| Crystal | Symmetry | Theory | Result | experiment |
|---|---|---|---|---|
| CuGdSrSe₃ | Pnma | r²SCAN+rVV10 | electron mass (along b) 0.34 m_e; electron mass (along c) 1.1 m_e; electron mass (along a) 1.3 m_e | - |
| ZnIr₂B | P6₃/mmc | DFT-r2SCAN | states at the Fermi level 0.34 per eV per atom | - |
| ZnMn3O7·3H2O | R-3 | r²SCAN+U+rVV10 | Curie temperature 20 K; mean field temperature 89 K; Curie Weiss temperature 89 K; magnon bandwidth 26 meV | - |
| SnRaF₄ | P4/nmm | r²SCAN+rVV10 | mean Bader charge (Ra) 1.77 e; mean Bader charge (Sn) 1.56 e; mean Bader charge (F) -0.83 e | - |
| LuGaTeO6 | P312 | DFT-r2SCAN | calculated least direct gap with spin-orbit coupling 3.98 eV | - |
| C16H14N4NiO6S4 | P-1 | r²SCAN+rVV10 | energy above hull 299 meV/atom; cohesive energy 4.87 eV/atom; density 1.85 g/cm³ | - |
| CuBi₂F₁₂ | P1̄ | DFT-HSE06 | sizes of the largest moments within atomic spheres (Cu) 0.84 μB | - |
| PuLiFr₂I₆ | Fm3̄m | r²SCAN+U | calculated least direct gap 1.84 eV; calculated band gap with spin-orbit coupling 1.57 eV | - |
| Ni2InGa | P63/mmc | DFT-r2SCAN | states at the Fermi level per eV per atom of its element (Ni 3d) 0.50; states at the Fermi level per eV per atom of its element (In 5s) 0.034; states at the Fermi level per eV per atom of its element (In 5p) 0.26; states at the Fermi level per eV per atom of its element (Ga 4s) 0.067; states at the Fermi level per eV per atom of its element (Ga 4p) 0.24 | - |
| SnNb₃P₆O₂₄ | R3 | DFT-r2SCAN | net spin moment (with spin-orbit coupling) 0.99 μB per formula unit | - |
| BiGa₂Zr₅ | I4/mcm | DFT-r2SCAN | elastic constant (C11) 207 GPa; elastic constant (C12) 72.3 GPa; elastic constant (C13) 74.4 GPa; elastic constant (C33) 170 GPa; elastic constant (C44) 61.2 GPa; elastic constant (C66) 67.8 GPa | - |
| In₂La₂Si | Cmcm | DFT-r2SCAN | states at the Fermi level per eV per atom of its element (La 5d) 0.67; states at the Fermi level per eV per atom of its element (La 4f) 0.061; states at the Fermi level per eV per atom of its element (In 5s) 0.018; states at the Fermi level per eV per atom of its element (In 5p) 0.21; states at the Fermi level per eV per atom of its element (Si 3p) 0.11 | - |
| PdTiHf | P4/mmm | DFT-r2SCAN | mean Bader charge (Hf) 0.49 e; mean Bader charge (Ti) 0.97 e; mean Bader charge (Pd) -1.46 e | - |
| IrCs₃F₆ | C2/m | r²SCAN shifted to the HSE06 gap with spin–orbit coupling | onset of direct absorption at 1 per μm 6.27 eV; calculated onset above band gap 1.92 eV; onset of direct absorption at 10 per μm 8.78 eV; direct absorption at 589 nm 0.00 per μm; efficiency of an ideal solar cell 0.5 μm thick by direct absorption 0.0 % | - |
| Ce₂La₂H₉ | I4/mmm | DFT-r2SCAN | states at the Fermi level 0.22 per eV per atom | - |
| Ag₃KTe₂ | C2/m | r²SCAN+rVV10 | volume 27.1 Å³/atom | volume 27.66 Å³/atom (diffraction) |
| GaY₂LaC | P4/mmm | DFT-r2SCAN | nearest neighbours (Y–C) 2.45 Å; nearest neighbours (La–C) 2.57 Å; nearest neighbours (La–Ga) 3.47 Å | - |
| NpGaBaO₆ | P312 | r²SCAN shifted to the HSE06 gap | onset of direct absorption at 1 per μm 3.03 eV; calculated onset above band gap 0.13 eV; onset of direct absorption at 10 per μm 3.94 eV; direct absorption at 589 nm 0.00 per μm; efficiency of an ideal solar cell 0.5 μm thick by direct absorption 3.5 % | - |
| Li₂NiSnP₂O₈ | P2₁/m | r²SCAN+U | nearest neighbours (P–O) 1.52 Å; nearest neighbours (Li–O) 1.89 Å; nearest neighbours (Ni–O) 2.05 Å; nearest neighbours (Sn–O) 2.31 Å | - |
| YSrSi₄N₇ | P6₃mc | DFT-r2SCAN | energy above hull 0.0 meV/atom; cohesive energy 5.94 eV/atom; density 4.18 g/cm³ | - |
| Co₃Zr | R3̄m | DFT-r2SCAN | mean Bader basin volume (Zr) 13.7 Å³; mean Bader basin volume (Co) 13.2 Å³ | - |
| BaScGa | P4/nmm | DFT-r2SCAN | volume 30.9 Å³/atom | - |
| Ir₄PbS₈ | C2 | r²SCAN shifted to the HSE06 gap | refractive index at 589 nm (at 10° from c) 3.94; refractive index at 589 nm (along b) 4.33; refractive index at 589 nm (nearly perpendicular to the bc plane) 4.77 | - |
| VTiSb | Pmmn | DFT-r2SCAN | interband ε2 (3 eV) 12; interband ε2 (5 eV) 10 | - |